Simulation summary

- monoclinic Ba4Mg3In2 (C2/m): r2SCAN meta-GGA net magnetization 0.017 T, spin polarization at the Fermi level -3 %
- CeS2 (P21/c): r2SCAN meta-GGA net magnetization 0.17 T, spin polarization at the Fermi level 97 %
- trigonal K3GdSb2O6 (P-3m1): r2SCAN meta-GGA net magnetization 0.36 T
- monoclinic KMnPaO5 (C2/c): r²SCAN+U net magnetization 0.27 T
- tetragonal Fr2NbAtBr5 (I4mm): r²SCAN+rVV10 net magnetization 0.035 T
- cubic AlNpF6 (Fm-3m): r2SCAN meta-GGA net magnetization 0.33 T
- trigonal SrPtRuO6 (P312): r2SCAN meta-GGA net magnetization 0.19 T, spin polarization at the Fermi level 100 %
- tetragonal Ti3NbCo2 (P4/mmm): r2SCAN meta-GGA net magnetization 0.23 T, spin polarization at the Fermi level 6 %
- cubic Sc12Fe6Zn (Im-3): r2SCAN meta-GGA net magnetization 0.27 T, spin polarization at the Fermi level -18 %
- monoclinic KCaPu2Br8 (P2/m): r²SCAN+U net magnetization 0.29 T, spin polarization at the Fermi level 100 %
- Y6TiBi2 (P-62m): r²SCAN+rVV10 net magnetization 0.022 T, spin polarization at the Fermi level -19 %
- hexagonal CaMnGe3 (P63/mmc): r2SCAN meta-GGA net magnetization 0.32 T, spin polarization at the Fermi level 36 %
- orthorhombic Ba8SrIn2 (Imm2): r2SCAN meta-GGA net magnetization 0.002 T, spin polarization at the Fermi level 74 %
- V5(PO4)2(P2O7)2 (P21/c): r²SCAN+U net magnetization 0.083 T, spin polarization at the Fermi level 100 %
- orthorhombic Co2NiPt (Pmm2): r2SCAN meta-GGA net magnetization 1.23 T, spin polarization at the Fermi level -72 %
- monoclinic Na3Cr2SbS6 (C2/m): r2SCAN meta-GGA net magnetization 0.30 T
- monoclinic InCr5Se8 (C2/m): r2SCAN meta-GGA net magnetization 0.58 T
- Rb3Mn2I8 (R-3m): r²SCAN+U+rVV10 net magnetization 0.18 T, spin polarization at the Fermi level 100 %
- tetragonal Hf3Co2Rh (P4/mmm): r2SCAN meta-GGA net magnetization 0.30 T, spin polarization at the Fermi level 41 %
- La2Y2Sn2O (I4/mmm): r2SCAN meta-GGA net magnetization 0.11 T, spin polarization at the Fermi level 38 %
- tetragonal K2PdPuO6 (I4/mmm): r2SCAN meta-GGA net magnetization 0.077 T, spin polarization at the Fermi level -98 %
- hexagonal YFe3 (P63/mmc): r2SCAN meta-GGA net magnetization 1.20 T, spin polarization at the Fermi level -52 % [measured: YFe3 (R-3m): net moment 1.33 μB/atom (at 2 K, by SQUID magnetometry, on a polycrystal)]
- Y3NpS4 (R-3m): r2SCAN meta-GGA net magnetization 0.29 T, spin polarization at the Fermi level 9 %
- orthorhombic Y2MnSbO7 (Imma): r²SCAN+U net magnetization 0.35 T
- USb (Pm-3m): r²SCAN+rVV10 net magnetization 0.67 T, spin polarization at the Fermi level 56 %
- trigonal ordered LaCo2Ga0.5Al0.5 (P-3m1): r2SCAN meta-GGA net magnetization 0.45 T, spin polarization at the Fermi level -30 %
- NiPd3 (P63/mmc): r2SCAN meta-GGA net magnetization 0.43 T, spin polarization at the Fermi level -71 %
- orthorhombic CsNpWO6 (Imma): r2SCAN meta-GGA net magnetization 0.15 T
- rhombohedral NiTi3Sb2(PO4)6 (R3): r²SCAN+U net magnetization 0.098 T
- Sr3LaMn2O8 (Amm2): r²SCAN+U net magnetization 0.44 T, spin polarization at the Fermi level 100 %
- monoclinic Rb2NaPuCl6 (P21/c): r²SCAN+rVV10 net magnetization 0.20 T
- BaMgCuGa (R3m): r2SCAN meta-GGA net magnetization 0.018 T, spin polarization at the Fermi level 28 %